Compound & Symmetry & Case & Functional & Remark & Result & experimental value \\
\hline
hexagonal Ba$_{2}$AuCuAs$_{2}$ & #187 & Ni$_\text{Cu}$, substitution level 1/4 & DFT (r2SCAN) & - & density of states within about 0.4 eV of the Fermi level 0.231 states/eV per atom & - \\
orthorhombic Ir$_{2}$NiCu$_{2}$Al$_{5}$ & #38 & - & DFT-LDA & - & density of states within about 0.4 eV of the Fermi level 0.295 states/eV per atom & - \\
Heusler ScCo$_{2}$Sn & - & - & SOGGA11 & - & density of states within about 0.4 eV of the Fermi level 0.589 states/eV per atom; spin polarisation near the Fermi level 29.31 %; largest spin moment on one atom 0.587 μB & ordered moment = 0.55 μB (for Co, magnetization at 5 K) \\
tetragonal IrIn$_{6}$ & #123 & - & SG4 & - & density of states within about 0.4 eV of the Fermi level 0.478 states/eV per atom & - \\
ZrNi3Ge2 & P63/mmc & - & r2SCAN+rVV10 & - & density of states within about 0.4 eV of the Fermi level 0.594 states/eV per atom & - \\
NbPtCu4 & F-43m & - & DFT-LDA & doubtful: the average over energy may be far from the value at the Fermi level itself, and can even change the other way & density of states within about 0.4 eV of the Fermi level 0.495 states/eV per atom & - \\
tetragonal Ca$_{2}$PdNi$_{3}$As$_{4}$ & #115 & neutral Pd$_\text{Ca}$, 30-atom supercell & BEEF-vdW & - & density of states within about 0.4 eV of the Fermi level 0.575 states/eV per atom & - \\
trigonal Hf$_{5}$Si$_{3}$ & #162 & Na$_\text{Hf}$ (8-fold site), substitution level 1/30 & rMS-RPBEl & - & density of states within about 0.4 eV of the Fermi level 0.494 states/eV per atom & - \\
cubic ordered Nb$_{3}$Te$_{0.5}$Se$_{0.5}$ & #200 & - & rSCAN & - & density of states within about 0.4 eV of the Fermi level 0.528 states/eV per atom & - \\
Ba3NiRu2Ir3Sb5As & P1 & - & DFT (PBEsol) & - & density of states within about 0.4 eV of the Fermi level 0.605 states/eV per atom; energy of mixing from Ba3NiRu2Ir3As6 and Ba3NiRu2Ir3Sb6 in the F222 structure 4.419 meV/atom & - \\
tetragonal Ca$_{2}$RhPd$_{3}$Ge$_{4}$ & #115 & Li$_\text{Pd}$ (5-fold site), x_Li = 8.33% & DFT (PBEsol) & - & density of states within about 0.4 eV of the Fermi level 0.436 states/eV per atom & - \\
trigonal V$_{6}$Ge$_{2}$P & #157 & neutral vanadium-on-Ge antisite, 27-atom supercell & DFT (r2SCAN) & - & density of states within about 0.4 eV of the Fermi level 0.724 states/eV per atom & - \\
monoclinic Ti$_{6}$RuCu$_{5}$ & #8 & neutral H$_\text{i}$, 36-atom supercell & DFT (r2SCAN) & - & density of states within about 0.4 eV of the Fermi level 0.708 states/eV per atom & - \\
Mn5Si3-type Zr5Si3 & P63/mcm & - & TASK & - & density of states within about 0.4 eV of the Fermi level 0.425 states/eV per atom & - \\
tetragonal Ta$_{2}$VPd$_{9}$ & #123 & neutral Vac$_\text{Pd}$ (site 3 of 4), 24-atom supercell & DFT (PBEsol) & not the ground state & density of states within about 0.4 eV of the Fermi level 0.873 states/eV per atom; spin polarisation near the Fermi level 49.92 %; net spin moment of the cell 6.157 μB; largest spin moment on one atom 2.257 μB & - \\
C15 GdNi$_{2}$ & - & - & LDA+U+SOC & - & density of states within about 0.4 eV of the Fermi level 0.645 states/eV per atom; largest spin moment on one atom 6.908 μB; largest orbital moment on one atom, in size 0.010 μB & - \\
CsCl-type PdIn & - & Y$_\text{Pd}$, substitution level 1/16 & hybrid DFT (HSE06) & - & density of states within about 0.4 eV of the Fermi level 0.335 states/eV per atom & - \\
monoclinic TiHf$_{5}$C$_{5}$N & #10 & neutral H$_\text{i}$, 24-atom supercell & hybrid DFT (HSE06) & - & density of states within about 0.4 eV of the Fermi level 0.134 states/eV per atom & - \\
monoclinic ordered Ta$_{0.4}$Nb$_{0.6}$Ru & #10 & Ti$_\text{Ta}$, substitution level 1/6 & DFT (r2SCAN) & - & density of states within about 0.4 eV of the Fermi level 0.581 states/eV per atom & - \\
monoclinic ScPtIn$_{2}$ & #12 & neutral Pt$_\text{In}$ (4-fold site), 32-atom supercell & DFT (PBEsol) & - & density of states within about 0.4 eV of the Fermi level 0.549 states/eV per atom & - \\
tetragonal Pt$_{2}$AgGa & #123 & - & DFT (PBEsol) & - & density of states within about 0.4 eV of the Fermi level 0.256 states/eV per atom & - \\
ScTiIr & P31m & neutral Sc vacancy, 27-atom cell & hybrid DFT (HSE06) & - & density of states within about 0.4 eV of the Fermi level 0.740 states/eV per atom & - \\
Y3Zn2Al7 & C2/m & Lu substituting for Y (16-fold site), 1 in 9 & DFT (r2SCAN) & - & density of states within about 0.4 eV of the Fermi level 0.331 states/eV per atom & - \\
monoclinic Ba$_{4}$PdRh$_{7}$Cd$_{4}$ & #8 & - & DFT (r2SCAN) & - & density of states within about 0.4 eV of the Fermi level 0.780 states/eV per atom; energy of mixing from BaPd2Cd and BaRh2Cd in the Pmmn structure 7.420 meV/atom & - \\
Pd2In3 & P-3m1 & Pb substituting for In (6-fold site), 5.56% Pb & DFT (PBEsol) & - & density of states within about 0.4 eV of the Fermi level 0.294 states/eV per atom & - \\
Sr3AlGaAs4 & Cm & - & DFT (PBEsol) & - & density of states within about 0.4 eV of the Fermi level 0.089 states/eV per atom & - \\
tetragonal Nb$_{4}$CuSi & #124 & Ag$_\text{Cu}$, substitution level 1/8 & hybrid DFT (HSE06) & - & density of states within about 0.4 eV of the Fermi level 0.662 states/eV per atom & - \\
GaAlNP & P-4m2 & - & r2SCAN+rVV10+SOC & - & density of states within about 0.4 eV of the Fermi level 0.079 states/eV per atom & - \\
V5RuGe2 & P-4m2 & Fe substituting for Ru, 1 in 4 & HISS & - & density of states within about 0.4 eV of the Fermi level 0.381 states/eV per atom & - \\
cubic ZrNbV$_{4}$ & #216 & Hf$_\text{Zr}$, substitution level 1/4 & mBEEF & doubtful: the pseudopotential, basis or grid may have caused an error & density of states within about 0.4 eV of the Fermi level 1.473 states/eV per atom & - \\
Ru11Rh3 & P3m1 & Cu substituting for Rh (site 2 of 3), 16.7% Cu & r2SCAN+SOC & doubtful: the differences between the cells may be largely numerical noise or rounding & density of states within about 0.4 eV of the Fermi level 0.905 states/eV per atom & - \\
TaS2 & R-3m & Te substituting for S (site 2 of 2), 1 in 16 & DFT (r2SCAN) & - & density of states within about 0.4 eV of the Fermi level 0.446 states/eV per atom & - \\